Computed values

HISS gives the (110) surface plane of Ga4Ca3Si2 [C2/m] (7.8 Å thick layer) a theoretical band gap of 0.00 eV.
r²SCAN predicts that ZnHgTe2 [Pna2_1] has a cell volume per atom of 31.8 Å³ per atom.
r2SCAN+rVV10 gives substitutional W (WFe) in bcc Fe (sublattice concentration 1/32) a DOS within ~0.4 eV of E_F of 0.716 states/eV per atom, a spin polarization near E_F of -46.02 %, a net spin magnetic moment per cell of 77.62 μB and a maximum local spin moment of 2.772 μB.
HSE06 predicts that the (11-20) surface plane of AlAgCo2 [P3m1] (8.1 Å thick layer) has a DOS within ~0.2 eV of E_F of 0.199 states/eV per atom, a spin polarization near E_F of 4.37 % and a maximum local spin moment of 2.184 μB.
PBEsol gives a neutral As vacancy defect (VAs) (site 1 of 4) in Al5InAs6 [R3] (24-atom simulation cell) a theoretical energy separation between the highest filled and lowest empty states of 0.000 eV.
r²SCAN gives a Fe-on-Al substitution (FeAl) in chalcopyrite AlAgTe2 (10% Fe doping) (remark: doubtful) a theoretical largest gap near E_F of 0.763 eV. Measurements on undoped AlAgTe2 (I-42d) find a band gap of 2.3 eV.
PBEsol gives the (100) surface of MgAgCu [P4/nmm] (7.6 Å film) a specific surface energy of 1.29 J/m2.
PBEsol gives a neutral H interstitial in ZrIr7 [Fm-3m] (32-atom cell, Ir-rich) an energy of formation of 0.51 eV.